DFT results

When Na2Ni3O5 [P-1, No. 2] (temperature: 300, mass of: Na, mass: 7.0) is calculated with Boltzmann equation in r2SCAN+U, with Na's mass set to 7 (remark: without scattering by spins), the lattice thermal conductivity along b at 300 K by the Boltzmann equation in r2SCAN+U, with one element's mass changed is 8.88 W/(m K) and the lattice thermal conductivity along c at 300 K by the Boltzmann equation in r2SCAN+U, with one element's mass changed is 7.39 W/(m K).
When Ba8La [I4/mmm] is calculated with r2SCAN, the density is 3.64 g/cm³, the cohesive energy is 2.19 eV/atom and the states at Fermi level is 0.85 per eV per atom.
We ran r2SCAN+rVV10 on ZrCu2Zn3 [P6/mmm] and found that its calculated band gap is 0.00 eV.
We ran r2SCAN on CaSc2Pt3 [P4/mmm] and found that its volume is 18.8 Å³ per atom.
We ran r2SCAN, from the Fermi surface on SrLaSn6 [R-3m, No. 166] and found that its mean plasma frequency is 4.36 eV.
We ran r2SCAN on IrSb2 [P21/c, No. 14] and found that its volume is 22.4 Å³ per atom.
We ran r2SCAN+rVV10 on CdIn4P4Se [I-4, No. 82] and found that its shear modulus is 28 GPa and its Young's modulus is 73 GPa.
When KTa3O8 [P21/c, No. 14] is calculated with r2SCAN, the formation energy is -2.99 eV per atom.
We ran r2SCAN on Lu2CoGe2 [C2/m] (remark: the magnetic order is undecided) and found that its largest atomic moment is 0.39 μB, its magnetisation is 0.00 T, its size of the spin polarisation at Fermi level is 0.00 % and its lead of parallel spins over the best other order is -1 meV per magnetic atom.
When Cu2MgSiS4 [Pmn21, No. 31] is calculated with r2SCAN+rVV10, the shear modulus is 31 GPa and the Young's modulus is 82 GPa.
When DySbO4 [P-1, No. 2] (temperature: 300, mass of: Sb, mass: 180.9) is calculated with Boltzmann equation in r2SCAN, with Sb's mass set to 180.9, the share of the lattice thermal conductivity that is tunnelling between modes at 300 K by the Boltzmann equation in r2SCAN, with one element's mass changed is 6.21 %, the share of the heat-carrying phonons' scattering that is by four-phonon collisions at 300 K by the Boltzmann equation in r2SCAN, with one element's mass changed is 5.6 %, the free path beyond which half of the heat is carried at 300 K by the Boltzmann equation in r2SCAN, with one element's mass changed is 43.1 nm, the lattice thermal conductivity along a at 300 K by the Boltzmann equation in r2SCAN, with one element's mass changed is 6.46 W/(m K), the lattice thermal conductivity along b at 300 K by the Boltzmann equation in r2SCAN, with one element's mass changed is 6.09 W/(m K) and the lattice thermal conductivity along c at 300 K by the Boltzmann equation in r2SCAN, with one element's mass changed is 4.15 W/(m K).
We ran r2SCAN on murdochite-type Ni6MnO8 and found that its volume is 9.5 Å³ per atom. Experimentally, it has a volume of 9.60 Å³/atom (diffraction).
When the (10-10) face of Bi6IrO12 [R-3, No. 148] is calculated with r2SCAN, the surface energy is 0.37 J/m².
When the (1 0 3) face of HfTi2N3 [Immm, No. 71] is calculated with r2SCAN, the surface energy is 1.54 J/m².
When TiReSi [P-62m, No. 189] is calculated with r2SCAN, the shear modulus is 143 GPa and the Young's modulus is 357 GPa.
When CaLaAlO4 [I4mm] (gap: HSE06) is calculated with the Bethe-Salpeter equation (on r2SCAN's bands), the binding energy of the lowest singlet exciton by the Bethe-Salpeter equation is 0.493 eV, the height of the first bright exciton above the lowest singlet is 0.000 meV, the separation of the lowest singlet from the first that isn't dark is 0.000 meV, the total oscillator strength of the first bright exciton is 0.34 per nm³, the best-polarised oscillator strength of the first bright exciton is 0.5 per nm³ and the height of the lowest singlet exciton above the lowest triplet is 45.7 meV.
We ran r2SCAN's bands fitted to HSE06's (with spin-orbit coupling) on PtSnTe [P213] and found that its band gap of the bands used, in HSE06 with spin-orbit coupling is 0.28 eV.
When KSn3As3 [Pnma, No. 62] is calculated with r2SCAN+rVV10, the calculated band gap is 0.65 eV.
We ran a photodiode's simulation (drift-diffusion, with HSE06's gap and AMSET on r2SCAN's bands) on HfTeO5 [P21/c, No. 14] (wavelength: 193, thickness: 2000, diameter: 80, bias: 5, gap: HSE06, bands: semilocal) and found that its photodiode bandwidth is 2.35 GHz, its quantum efficiency at 193 nm is 100 %, its bandwidth-efficiency product is 2.35 GHz and its saturation current density is 254.8 A/cm².
When CuCr2O4 [I41/amd, No. 141] is calculated with r2SCAN+U (remark: without scattering by spins), the lattice thermal conductivity along a at 300 K by the Boltzmann equation in r2SCAN+U is 6.95 W/(m K), the lattice thermal conductivity along b at 300 K by the Boltzmann equation in r2SCAN+U is 6.95 W/(m K), the lattice thermal conductivity along c at 300 K by the Boltzmann equation in r2SCAN+U is 6.02 W/(m K), the lattice thermal conductivity in its best direction at 300 K by the Boltzmann equation in r2SCAN+U is 6.95 W/(m K) and the mean lattice thermal conductivity with one isotope of each element at 300 K by the Boltzmann equation in r2SCAN+U is 6.67 W/(m K).
We ran r2SCAN, harmonic on L21 Co2FeAl and found that its lowest optical phonon at Γ (negative if imaginary) by r2SCAN is 255 cm⁻¹, its highest phonon at Γ without the LO shift by r2SCAN is 363 cm⁻¹, its lowest phonon among the waves that double the cell (negative if imaginary) by r2SCAN is 174 cm⁻¹, its most imaginary phonon (negative, or 0 if there is none) by r2SCAN is 0 cm⁻¹, its top of the phonon spectrum by r2SCAN is 380 cm⁻¹ and its mean phonon frequency by r2SCAN is 256 cm⁻¹.
We ran an independent-particle absorption spectrum (r2SCAN, shifted to HSE06's gap) on Sr2La2O5 [Cmcm] and found that its refractive index at 589 nm, if that lies below the direct gap is 1.95, its calculated height of the onset of absorption above the band gap is 0.40 eV, its birefringence at 589 nm is 0.058 and its refractive index at 589 nm is 1.954.
We ran HSE06, of the electrons alone, at long wavelengths on AlTa2O6 [P42/mnm] and found that its birefringence is 0.794 and its refractive index is 2.416.
When BaMg5Sn2 [P4/mmm, No. 123] (spin-orbit: if heavy) is calculated with derived from Eliashberg theory (on r2SCAN's linear response, with PBEsol's spin-orbit correction), the depairing current density without defects is 0.00 MA/cm².